DFT results

1. tetragonal Rb$_{2}$VF$_{4}$ (I4/mmm), biaxial ε$_{∥}$ = +0.5%, (001) plane: PBEsol atomic volume 16.9 Å3/atom
2. orthorhombic Ca$_{6}$Ni$_{2}$PdIn$_{3}$ (Cmmm): PET-OMat-S (machine-learned potential) (remark: doubtful: it relaxed to a cell whose proportions differ from the given one's by over 8%) modulus of rigidity (Hill average) 19.85 GPa, VRH Young's modulus 51.04 GPa, frequency of the highest optical mode at Γ in the computed cell 210.3 cm-1, enthalpy of mixing ΔH$_{mix}$ from the P4/mmm end members Ca$_{2}$PdIn and Ca$_{2}$NiIn 7.687 meV per atom, ν$_{VRH}$ 0.286, polycrystalline P-wave velocity 3.820 km s⁻¹
3. hexagonal TiWS$_{2}$Te$_{2}$ (P-6m2): vdW-DF-C09 maximum local spin moment 0.000 μB
4. ZrRu3Si2 (P6/mmm): PBEsol+DMFT largest paramagnetic-state d-shell local moment at long times 0.122 μB, largest instantaneous d-shell magnetic moment 1.449 μB, quasi-particle mass in units of the bare band mass 1.166
5. orthorhombic ScTaN$_{2}$O (Ima2): SevenNet-0 (machine-learned potential) (remark: doubtful) wavenumber of the lowest-lying optical phonon at the Brillouin zone centre (negative if imaginary) -94.36 cm-1
6. trigonal Li$_{3}$YSc$_{2}$S$_{3}$Te$_{3}$ (P31m): GLLB-SC calculated band gap E$_{g}$ 2.40 eV
7. Mg2Cu6B (Fm-3m): BEEF-vdW average DOS within approximately ±0.2 eV of the Fermi level 0.261 states/eV per atom
8. tetragonal Hf$_{4}$IrAg (P4/mmm): BLYP average DOS within approximately ±0.4 eV of the Fermi level 0.597 states/eV per atom
9. triclinic Li$_{2}$CaMgBrCl$_{5}$ (P1): r2SCAN+D3(BJ) (remark: doubtful: it includes the strain energy of another functional's geometry) enthalpy of mixing ΔH$_{mix}$ from the R3 end members Li$_{2}$CaMgCl$_{6}$ and Li$_{2}$CaMgBr$_{6}$ 0.945 meV per atom
10. TiV2Ir (P42/mmc): LDA E$_{form}$ -0.54 eV/atom
11. rhombohedral Mg$_{3}$In$_{2}$Se$_{6}$ (R3): PBEsol+D3 E$_{form}$ -0.91 eV/atom
12. hexagonal Hf$_{3}$CN$_{2}$ (P-62m), in the Nb$_{3}$CN$_{2}$ lattice: r2SCAN+D3(BJ)-ATM average DOS within approximately ±0.2 eV of the Fermi level 0.583 states/eV per atom
13. trigonal InGeCrF$_{6}$ (P3): DD-r2SCANH maximum local spin moment 2.903 μB
14. rhombohedral BaPdCdGa (R3m), -2% uniaxial strain parallel to [0001]: vdW-DF3-opt2 atomic volume 25.8 Å3/atom
15. Hf4Ti4BiAsSb2 (Amm2): r2SCAN E$_{form}$ -0.55 eV/atom
16. tetragonal NaRhGa (P4/nmm): HSE06 calculated band gap E$_{g}$ 0.00 eV
17. trigonal Hf$_{2}$SnS$_{6}$ (P-3m1): M08-HX calculated band gap E$_{g}$ 4.31 eV
18. trigonal Ba$_{2}$MgF$_{6}$ (P-3m1): PBEsol calculated minimum vertical band gap 7.572 eV
19. AlB2-type zirconium boride: SOGGA average DOS within approximately ±0.2 eV of the Fermi level 0.102 states/eV per atom
20. monoclinic ZrSeS (Cm): HSE06+D3(BJ) enthalpy of mixing ΔH$_{mix}$ from the P63mc end members ZrS$_{2}$ and ZrSe$_{2}$ 5.077 meV per atom
21. monoclinic palladium diselenide (PdSe$_{2}$) (P2$_{1}$/c), external pressure of 2 GPa: PBEsol wavenumber of the lowest-lying optical phonon at the Brillouin zone centre (negative if imaginary) 54.63 cm-1
22. wurtzite MnTe (P63mc): r2SCAN (remark: not the ground state; without LO-TO splitting) highest-frequency Γ mode without LO–TO splitting 184 cm-1 [lab value: MnTe (F-43m): highest zone-centre phonon = 190 cm⁻¹ (film, 17 K, Raman scattering)]
23. Fr2AsOCl3F2 (Cm): LMBJ electron effective mass m* 1.74 m0
24. CrB-type YGe (Cmcm), biaxial ε$_{∥}$ = -0.8%, (001) plane: PET-OMAD-S (machine-learned potential) atomic volume 21.8 Å3/atom
25. hexagonal Sc$_{2}$AsTe (P6$_{3}$/mmc), biaxial ε$_{∥}$ = -3%, (0001) plane: PET-OMat-S (machine-learned potential) wavenumber of the lowest-lying optical phonon at the Brillouin zone centre (negative if imaginary) 79.20 cm-1
26. rhombohedral V$_{4}$Mo (R-3m), external pressure of 12 GPa: BEEF-vdW atomic volume 13.2 Å3/atom
27. NaCl-type mercury(II) selenide: HSE06 calculated band gap E$_{g}$ 0.00 eV [lab value: HgSe (F-43m): band gap = 0.0 eV (zero-gap material)]
28. Ac4SeS3Cl4 (P-43m): r2SCAN E$_{form}$ -2.66 eV/atom
29. CoAl4 (I4/m): mBEEF average DOS within approximately ±0.2 eV of the Fermi level 0.413 states/eV per atom
30. tetragonal HfTaCu (I4mm): TM average DOS within approximately ±0.2 eV of the Fermi level 1.042 states/eV per atom, mean Fermi velocity ⟨v$_{F}$⟩ 3.218 10⁵ m/s
31. monoclinic Cu$_{2}$ZnGeSeSTe$_{2}$ (Cm): LDA average DOS within approximately ±0.2 eV of the Fermi level 0.134 states/eV per atom
32. tetragonal ZrTiGe$_{2}$Sb$_{2}$ (P4mm): rSCAN calculated band gap E$_{g}$ 0.00 eV